PBE0 gives As<sub>3</sub>Sb (space group Pm) a calculated bandgap energy of 0.0 eV.
HSE06@PBE predicts that the indium gallium aluminum arsenide InGa<sub>2</sub>AlAs<sub>4</sub> (space group Pm) (+1.6% uniaxial strain along [010]) has a calculated bandgap energy of 1.2 eV.
In the lab, NaBiS2 (alloy, Fm-3m) shows a band gap of 1.4 eV (nanostructure, optical absorption). HSE06@PBE predicts that sodium bismuth disulfide (space group I4<sub>1</sub>/amd) has a calculated bandgap energy of 1.1 eV.
PBE0 gives the scandium bismuth manganese oxide ScBiMn<sub>2</sub>O<sub>6</sub> (space group R3) (+1.2% uniaxial strain along [0001]) a calculated bandgap energy of 1.3 eV.
In the lab, LaLuO3 (Pnma) shows an optical gap of 5.6 eV (at an unstated temperature, on a single crystal). SCAN predicts that LaLuO3 (space group Pnma) (remark: doubtful: the cell isn't fully relaxed) has a calculated bandgap energy of 4.8 eV.
Experiment gives Ba0.5Sr0.5TiO3 (alloy, Pm-3m) an optical gap of 3.96 eV (film). revPBE gives BaSrTi2O6 (space group Fm-3m) a calculated bandgap energy of 1.8 eV.
PBE0@PBE gives the barium strontium zirconium oxide BaSrZr<sub>2</sub>O<sub>6</sub> (space group Cmmm) a calculated bandgap energy of 5.7 eV.
Experimentally, Si (diamond structure, Fd-3m) at ambient pressure has a band gap of 1.12 eV. DFT (PBE) gives diamond cubic Si (space group Fd-3m) (at 1.5 GPa) a calculated bandgap energy of 0.5 eV.
In experiments on CdSe (P63mc), the band gap is 1.7 eV (bulk). HSE06+D3(BJ) predicts that wurtzite cadmium(II) selenide (space group P6<sub>3</sub>mc) has a calculated bandgap energy of 1.6 eV.
DFT (PBEsol) predicts that WMoO6 (space group I4/mmm) (-1.5% biaxial strain in the (100) plane) has a calculated bandgap energy of 0.2 eV.
DFT (PBEsol) predicts that ZrGe2N4 (space group R3m) has a calculated bandgap energy of 0.9 eV.
DFT (PBE) predicts that the Ag-Ga compound Ag<sub>2</sub>Ga (space group P-62m) (at 3 GPa) has a calculated bandgap energy of 0.0 eV.
WC predicts that the barium hafnium lead oxide Ba<sub>2</sub>HfPbO<sub>6</sub> (space group P4/mmm) has a calculated bandgap energy of 1.1 eV.
In the lab, unstrained ZrN (Fm-3m) shows a band gap of 0 eV (a metal, no gap). PW91 gives cubic zirconium mononitride (+2% uniaxial strain along [001]) a calculated bandgap energy of 0.0 eV.
DFT (r2SCAN) predicts that Sr<sub>2</sub>ZrGeO<sub>6</sub> (space group Fm-3m) has a calculated bandgap energy of 4.8 eV.
optB88-vdW gives palmierite-type Ba<sub>3</sub>Nb<sub>2</sub>O<sub>8</sub> a calculated bandgap energy of 4.7 eV.
HSEsol gives GeIn<sub>3</sub>SbSe<sub>7</sub> (space group P3m1) (on the lattice of GeBi3SbSe7) a calculated bandgap energy of 0.5 eV.
DFT (PBE) gives the calcium tantalum bismuth oxide CaTaBiO<sub>6</sub> (space group F-43m) a calculated bandgap energy of 1.2 eV.
GW (G0W0@PBE) gives GeSiO<sub>4</sub> (space group Cmmm) (+0.5% uniaxial strain along [100]) a calculated bandgap energy of 5.0 eV.
DFT (PBEsol) predicts that Nb4CN3 (space group R-3m) (+4.5% shear strain between [0001] and [1-100]) has a calculated bandgap energy of 0.0 eV.
DFT (PBE) predicts that barium tritelluride (space group P-42<sub>1</sub>m) (-1.2% uniaxial strain along [100]) has a calculated bandgap energy of 0.7 eV.
DFT (LDA) predicts that Zn<sub>2</sub>SnGeO<sub>6</sub> (space group R3) (at 8 GPa) has a calculated bandgap energy of 1.7 eV.
DFT (LDA) gives the gallium aluminum phosphide Ga<sub>2</sub>AlP<sub>3</sub> (space group P3m1) a calculated bandgap energy of 1.5 eV.
hybrid DFT (HSE06) gives an ultrathin sheet of zirconium tin platinum selenide Zr<sub>2</sub>SnPtSe<sub>8</sub> a calculated bandgap energy of 0.9 eV.